Simulation summary

ordered Mg0.5Hg0.5Te (P3m1) by GGA-PBE (remark: doubtful: the gap is so narrow that the bands may be inverted) → hole mass (harmonic mean over directions) 0.105 m_e
MoSSe (P63mc), (0001) plane strained biaxially by +1.6% by PBE+D3(BJ) → calculated band gap 0.64 eV; vs measured: MoSSe (P3m1): band gap = 1.96 eV (film, 1 layer, 13 K, scanning tunnelling spectroscopy)
L21 VNi2Sn by GGA-PBE → mean distance to the nearest neighbour 2.618 Å, lattice constant a 6.046 Å, mean distance from the Ni site to its 8 nearest neighbours 2.618 Å; vs measured: a = 6.035 Å (diffraction)
TiVCN (R3m) by GGA-PBEsol → density of states within about 0.2 eV of the Fermi level 0.408 states/eV per atom, mean Fermi velocity 4.424 10⁵ m/s
Cd2ZnTe3 (Cm), atomic ordering with Cm symmetry by GGA-PBEsol → density 5.829 g/cm³, mean distance to the nearest neighbour 2.702 Å, lattice constant a 7.764 Å, lattice constant b 13.45 Å, lattice constant c 7.785 Å, β of the conventional cell 109.4 °
Mg2TiGeO6 (R3), on the lattice of Mg2SnGeO6 by RPBE (remark: doubtful) → hole mass (harmonic mean over directions) 4.418 m_e
Al4P3N (Amm2) by GGA-PBE → density 2.495 g/cm³, mean distance to the nearest neighbour 2.158 Å, lattice constant a 3.692 Å, lattice constant b 7.427 Å, lattice constant c 10.43 Å, mean distance from the N site to its 4 nearest neighbours 2.061 Å
Sr2HfTiO6 (P4/mmm) by GGA-PBEsol (remark: doubtful: the cells may differ in a second way, such as a distortion that only some of them made, so their differences needn't come from the stated change) → volume 12.8 Å³ per atom
TlGaCl2Br2 (C2/m) by DFT-LDA (remark: doubtful: it includes the strain energy of another functional's geometry) → formation energy -1.08 eV per atom
SnGeSeTe (R3m) by DFT-LDA (remark: doubtful: the gap is so narrow that the bands may be inverted) → hole mass (harmonic mean over directions) 0.179 m_e
silicon carbide (SiC) (P3m1), (10-10) plane strained biaxially by -1.5% by GGA-PBE → lattice constant c 12.49 Å, density 3.236 g/cm³, mean distance to the nearest neighbour 1.880 Å, shortest distance from Si to its first shell of neighbours 1.878 Å, longest distance from Si to its first shell of neighbours 1.894 Å, strain normal to the (10-10) plane 0.522 %; vs measured: unstrained SiC (4-layer polytype, P63mc): density = 3.2 g/cm³ (ceramic, sintered, mixed 4H/6H, powder with 1.69 wt% O)
HgCd3S2Se2 (P3m1), (0001) plane strained biaxially by -1% by HSE → calculated band gap 0.88 eV
CdHg3STe3 (Pmm2), +2.25% axial strain in the [100] direction by Stillinger-Weber (force field) → lowest optical phonon at the zone centre (negative if imaginary) 42.46 cm⁻¹
ZrSnTe4, sheet, +0.8% biaxial strain in its plane by GGA-PBEsol → work function 5.26 eV
NbSSe, sheet by r²SCAN → density of states within about 0.2 eV of the Fermi level 0.921 states/eV per atom
InAl2Sb2As (Imm2) by GGA-PBEsol → volume 28.7 Å³ per atom
germanium monosulfide (GeS), 2D sheet by GGA-PBEsol → hole mass (harmonic mean over directions) 0.187 m_e
rubidium hexafluoroplatinate(IV) (Rb2PtF6) (P-3m1) by GGA-PBE → volume 17.8 Å³ per atom
Mg2STe (P4/mmm), at 2 GPa by GGA-PBEsol → electron effective mass 0.26 electron masses
HfTa2CN2 (P3m1) by PET-OMAD-S (machine-learned potential) → lowest optical phonon at the zone centre (negative if imaginary) 93.04 cm⁻¹
LiCo2Al3O8 (R3m) by PBE+U → volume 9.5 Å³ per atom
ordered Ga0.5Sc0.5N (P3m1) by HSE → calculated band gap 3.49 eV
ordered Hf0.25Ti0.75O2 (Cmmm), -0.75% axial strain in the [010] direction by HSEsol → calculated band gap 3.41 eV
LiSbTe2 (R-3m) by DFT-LDA (remark: without LO-TO splitting) → highest zone-center phonon 227 cm⁻¹
Sr2ZrTiO6 (Amm2), relaxed from orthorhombic Amm2 by r²SCAN → volume 13.3 Å³ per atom
Pb2HfTiO6 (P4/mmm), at 6 GPa by GGA-PBEsol (remark: doubtful) → electron effective mass 0.71 electron masses
Ba4InNbO8 (C2/m), at 6 GPa by WC → calculated smallest direct gap 2.854 eV
CdZnSeTe (Pm), -2% biaxial strain in the (001) plane by GGA-PBE → longest distance from Se to its first shell of neighbours 2.680 Å, strain normal to the (001) plane 1.825 %
Cd3ZnSeTe3 (R3m), at 1.5 GPa by r²SCAN → hole mass (harmonic mean over directions) 0.246 m_e
Mg2Pt3O8 (R-3m), +3% biaxial strain parallel to (10-10), zero out-of-plane strain by GGA-PBEsol → mean distance to the nearest neighbour 2.055 Å, shortest distance from O to its first shell of neighbours 2.007 Å, longest distance from O to its first shell of neighbours 2.263 Å
ordered W0.5Mo0.5Se2, 2D sheet by PBE0@PBE → electron affinity 3.08 eV
Sb2Ti2O7 (Fd-3m) by GGA-PBEsol → lowest optical phonon at the zone centre (negative if imaginary) -203.9 cm⁻¹